{"formula": "YMnInSe3", "sg": "Cmcm", "xc": "r2SCAN+rVV10", "remark": "has imaginary modes; without LO-TO splitting", "highest phonon wavenumber at q = 0 (without LO–TO splitting) [cm⁻¹]": 258}
{"formula": "TlAlCl4 (thallium tetrachloroaluminate)", "sg": "Pnma", "xc": "r2SCAN+rVV10", "remark": "has imaginary modes; without LO-TO splitting", "highest phonon wavenumber at q = 0 (without LO–TO splitting) [cm⁻¹]": 521}
{"formula": "Al2O3 (alumina)", "sg": "C2/m", "xc": "r2SCAN", "remark": "without LO-TO splitting", "highest phonon wavenumber at q = 0 (without LO–TO splitting) [cm⁻¹]": 927, "experiment": "Al2O3 (corundum, R-3c): highest zone-centre phonon 751 cm⁻¹ (ceramic, Raman backscattering)"}
{"formula": "Al2SnSe4 (aluminum tin selenide)", "sg": "Cccm", "xc": "r2SCAN+rVV10", "remark": "has imaginary modes; without LO-TO splitting", "highest phonon wavenumber at q = 0 (without LO–TO splitting) [cm⁻¹]": 428}
{"formula": "GaCr5S8 (gallium chromium sulfide)", "sg": "Cm", "xc": "r2SCAN", "remark": "has imaginary modes; without LO-TO splitting", "highest phonon wavenumber at q = 0 (without LO–TO splitting) [cm⁻¹]": 386}
{"formula": "Ba4AgF10 (barium silver fluoride)", "sg": "R-3m", "xc": "r2SCAN", "remark": "has imaginary modes; without LO-TO splitting", "highest phonon wavenumber at q = 0 (without LO–TO splitting) [cm⁻¹]": 440}
{"formula": "La2CuSbS5", "sg": "Ima2", "xc": "r2SCAN", "remark": "without LO-TO splitting", "highest phonon wavenumber at q = 0 (without LO–TO splitting) [cm⁻¹]": 348}
{"formula": "Hg5Se4S", "sg": "R3m", "xc": "r2SCAN+rVV10", "remark": "without LO-TO splitting", "highest phonon wavenumber at q = 0 (without LO–TO splitting) [cm⁻¹]": 251}